DFT results

1. trigonal VSnS<sub>4</sub> in P-3m1, +2% axial strain in the [1-100] direction: PBE+D3(BJ) lattice constant a 3.522 Å, lattice constant c 11.18 Å, density 4.171 g/cm³, mean distance to the nearest neighbour 2.470 Å, shortest distance from S to its first shell of neighbours 2.406 Å, longest distance from S to its first shell of neighbours 2.550 Å
2. HfZr2MoO8 in Pmm2: GGA-PBEsol net moment 0.17 μB/atom
3. orthorhombic H<sub>2</sub>TeO<sub>4</sub> in P2<sub>1</sub>2<sub>1</sub>2<sub>1</sub>: r²SCAN+D3(BJ) (remark: doubtful) hole mass (harmonic mean over directions) 5.384 m_e
4. orthorhombic Bi<sub>2</sub>PbTiO<sub>6</sub> in Pmm2: PBE0 theoretical band gap 3.11 eV
5. cubic AuSb<sub>2</sub> in Fm-3m: GGA-PBE (remark: doubtful) density of states within about 0.2 eV of the Fermi level 0.331 states/eV per atom, mean Fermi velocity 11.06 10⁵ m/s
6. hexagonal WN in P6<sub>3</sub>/mmc: GGA-PBE density of states within about 0.2 eV of the Fermi level 0.408 states/eV per atom
7. NbPt3S6Se2 in P2/m, -1% biaxial strain in the (100) plane: optB88-vdW volume 20.0 Å³/atom
8. FeBr3 in R-3: r²SCAN+rVV10 volume 27.1 Å³/atom
9. cubic ZrZn<sub>3</sub> in Fm-3m: LDA density of states within about 0.2 eV of the Fermi level 0.334 states/eV per atom, mean Fermi velocity 5.059 10⁵ m/s
10. HfZr2TiO8 in P2, at 1.5 GPa: GGA-PBEsol theoretical smallest direct gap 2.986 eV
11. monoclinic ordered ScIn<sub>0.5</sub>Ga<sub>0.5</sub>O<sub>3</sub> in Cm: GGA-PBE (remark: doubtful: it includes the strain energy of another functional's geometry) energy of formation -2.55 eV/atom
12. ordered Hf<sub>0.5</sub>Zr<sub>0.5</sub>S<sub>2</sub>, two-dimensional (2D) nanosheet, under an in-plane biaxial strain of +1%: LDA electron affinity 5.44 eV
13. RuRh in C2, +0.5% biaxial strain in the (010) plane: GGA-PBE theoretical band gap 0.00 eV
14. hexagonal BN in P-6m2, (0001) plane strained biaxially by -0.8%: LDA theoretical smallest direct gap 4.336 eV; vs observed: BN (hexagonal (layered), P63/mmc): smallest direct gap = 6.42 eV (film, 300 K, photocurrent excitation spectroscopy)
15. cubic KLaTi<sub>2</sub>O<sub>6</sub> in Fm-3m, at the lattice parameters of KLaHf<sub>2</sub>O<sub>6</sub>: GGA-PBE bulk modulus 87 GPa
16. MnFe2Ga in I4/mmm, +2.25% biaxial strain in the (001) plane, other dimensions held: GGA-PBEsol (remark: doubtful) energy relative to the unstrained cell 16.97 meV/atom
17. CrSBr in Pmmn: vdW-DF-cx volume 21.4 Å³/atom
18. rhombohedral Al<sub>2</sub>NP in R3m, (0001) plane strained biaxially by -2%: PBE+D3(BJ) volume 14.4 Å³/atom
19. trigonal WMo<sub>2</sub>S<sub>4</sub>Se<sub>2</sub> in P3m1, +2.25% [1-100] uniaxial strain, lateral dimensions fixed: PBE0@PBE theoretical smallest direct gap 2.153 eV
20. cubic BaSrZrSnO<sub>6</sub> in F-43m: GGA-PBEsol volume 14.0 Å³/atom
21. orthorhombic Pb<sub>2</sub>WO<sub>5</sub> in Pnma: revTPSS (remark: doubtful) hole mass (harmonic mean over directions) 2.382 m_e
22. rhombohedral YAlO<sub>3</sub> in R-3c: GGA-PBEsol (remark: without LO-TO splitting) top optical phonon 763 cm-1
23. rhombohedral Ga<sub>2</sub>ScAlO<sub>6</sub> in R3, R3-ordered, unlike-pair fraction 88%: LDA (remark: doubtful: it includes the strain energy of another functional's geometry) energy of formation -2.89 eV/atom
24. TaNi2 in I4/mmm: PET-OMAD-S (machine-learned potential) volume 12.8 Å³/atom; vs observed: volume = 13.23 Å³/atom (diffraction)